Simulation summary

1. MnGa (P213): DFT-PBEsol lowest zone-center optical phonon frequency (negative if imaginary) 78.38 cm^-1
2. Cs2KZrOH5 (I4mm, no. 107): DFT-PBEsol mean atomic volume 20.0 Å³/atom
3. Mg2TaN3 (C2/c): DFT-HSE06 calculated smallest direct gap 3.437 eV, hole conductivity effective mass (directional harmonic mean) 0.590 m₀
4. GeF4 (I-43m), at 6 GPa: vdW-DF-cx (remark: without LO-TO splitting) ω_max(Γ) 713 cm^-1
5. Ga6N2P3As (P3m1), +3% biaxial strain in the (0001) plane, other dimensions held: r²SCAN-L near-Fermi-level density of states (DOS, window half-width ≈ 0.4 eV) 0.057 states/eV per atom, strain energy 22.47 meV atom⁻¹, mean in-plane stress σ∥ (positive = tensile) 5.860 GPa
6. CrP2 (P63/mmc): DFT-PBEsol calculated electronic band gap 0.19 eV
7. TaMnIrAl (F-43m, no. 216): DFT-HSE06 mean atomic volume 14.0 Å³/atom
8. InTiZnGa (Pmmm, no. 47): PBEsol+DMFT maximum dynamically screened moment of a d shell in the paramagnetic state 0.123 μ_B, largest equal-time local magnetic moment of any d shell 1.685 μ_B, quasiparticle mass renormalization 1.160
9. Sn3Si2C3 (Fmm2, no. 42): DFT-r2SCAN (remark: without LO-TO splitting) ω_max(Γ) 948 cm^-1
10. W2Nb5 (R-3m, no. 166): MACE-MPA-0 (machine-learned potential) lowest zone-center optical phonon frequency (negative if imaginary) 121.4 cm^-1
11. YSc2InN4 (Pmmm, no. 47): vdW-DF-cx electron effective mass m* 0.29 m₀
12. GaAlB2P4 (Amm2): rSCAN (remark: doubtful: it includes the strain energy of another functional's geometry) ΔHf -0.30 eV atom⁻¹
13. Ta2PtAl3 (R-3m, no. 166): EAM (force field) (remark: doubtful: it relaxed to a cell whose proportions differ from the given one's by over 8%) second-order elastic constant C44 33.57 GPa, ν (Hill average) 0.387, speed of sound (longitudinal, polycrystalline) 4.099 km s⁻¹, vt (polycrystal) 1.761 km s⁻¹, Debye temperature from elastic constants 231.0 K
14. orthorhombic NiGe (Pnma), -1.5% uniaxial strain along [010]: SevenNet-0 (machine-learned potential) mean atomic volume 13.6 Å³/atom; vs measured: unstrained NiGe (Pnma): volume = 13.40 Å³/atom (diffraction)
15. KCaCO3F (P-6m2, no. 187): DFT-PBEsol calculated electronic band gap 4.38 eV
16. BaAgAl3 (I4mm, no. 107): DFT-PBEsol room-temperature resistivity 22.4 micro-ohm cm
17. In2ZrF6 (P-3m1): MS2 (remark: doubtful: it includes the strain energy of another functional's geometry) ΔHf -2.69 eV atom⁻¹
18. La2Si3 (Imm2, no. 44): DFT-HSE06 mean atomic volume 24.9 Å³/atom
19. BeZnSeTe (R3m): DFT-PBEsol lowest zone-center optical phonon frequency (negative if imaginary) 60.98 cm^-1, lattice thermal conductivity at room temperature, averaged over x, y and z 20.88 W/mK, κL (⊥ c, 300 K) 22.48 W/mK, direction-averaged lattice contribution to the thermal conductivity at room temperature with every element isotopically pure 22.86 W/mK
20. Au3NbSe4 (P-43m, no. 215): DFT (LDA) (remark: without LO-TO splitting) ω_max(Γ) 258 cm^-1
21. ScHf4 (I4/m, no. 87): DFT-PBEsol ΔHf 0.07 eV atom⁻¹
22. Cs3AuO (caesium auride oxide) (P63/mmc, no. 194): r²SCAN+D4 ΔHf -0.85 eV atom⁻¹
23. TiNbZn2 (P4/mmm, no. 123): AM05 ΔHf -0.17 eV atom⁻¹
24. Hf5Cr (P4/mmm, no. 123): AM05 near-Fermi-level density of states (DOS, window half-width ≈ 0.2 eV) 1.386 states/eV per atom, spin polarization near the Fermi level -24.98 %, highest spin moment of any atom 1.967 μ_B
25. ZrS2Br2 (C2/m, no. 12): r²SCAN+D3(BJ) ΔHf -1.54 eV atom⁻¹
26. In2SSe2 (R-3m, no. 166): PET-OMAD-S+D3(BJ) (machine-learned potential) lowest zone-center optical phonon frequency (negative if imaginary) -67.80 cm^-1
27. HgSiSe (Pmn21, no. 31): DFT-HSE06 (remark: doubtful: it relaxed to a cell whose proportions differ from the given one's by over 8%; without LO-TO splitting) ω_max(Γ) 329 cm^-1
28. Ca3Cd2As4 (C2/m, no. 12): DFT-r2SCAN lowest zone-center optical phonon frequency (negative if imaginary) 58.84 cm^-1
29. K2CaCdBiSb (I212121, no. 24): DFT-r2SCAN mean atomic volume 35.6 Å³/atom
30. MnFeGa (I4mm, no. 107): DFT-PBEsol lowest zone-center optical phonon frequency (negative if imaginary) 217.8 cm^-1
31. RbMgAgTe2 (I-4m2), +1% uniaxial strain along [001], other dimensions held: DFT-PBEsol εs 11.7
32. SrNiCu2 (R-3m, no. 166): DFT-r2SCAN phonon contribution to the basal-plane electrical resistivity at room temperature 5.659 micro-ohm cm, c-axis ρe-ph at room temperature 24.58 micro-ohm cm, λe-ph 0.162, electron mean free path λ (300 K) 18.03 nm